* tetragonal ordered Sn0.5Si0.5O2 (I-4), -0.5% biaxial strain in the (110) plane: PBEsol energy relative to the unstrained cell 0.230 meV/atom, mean in-plane stress, positive in tension -0.197 GPa
* rhombohedral GeMgSb2 (R-3m): r2SCAN+D3(BJ) volume 24 Å³/atom
* tetragonal HfO7SnSr3 (I4mm), +2.25% biaxial strain in the (001) plane, other dimensions held: revPBE hole mass (harmonic mean over directions) 1.408 m_e
* tetragonal yttrium niobate (P-4m2): GW (G0W0 from PBE) computed smallest direct gap 3.115 eV [experimental value: YNbO4 (monoclinic fergusonite, C2/c): band gap = 4.56 eV (powder, 300 K, diffuse reflectance)]
* zinc blende ZnSe, +3% biaxial strain in the (001) plane, other dimensions held: HSE06@PBE computed band gap 2.0 eV [experimental value: unstrained ZnSe (zincblende, F-43m): band gap = 2.67 eV]
* orthorhombic GeSi4Sn (Imm2): GFN1-xTB (tight binding) (remark: without LO-TO splitting) highest zone-center phonon 459 cm-1
* CuAu-type copper indium telluride: PBE lowest optical phonon at the zone centre (negative if imaginary) 44.70 cm⁻¹
* trigonal Al2C4Nb3Ti3 (P-3m1): PBEsol volume 13 Å³/atom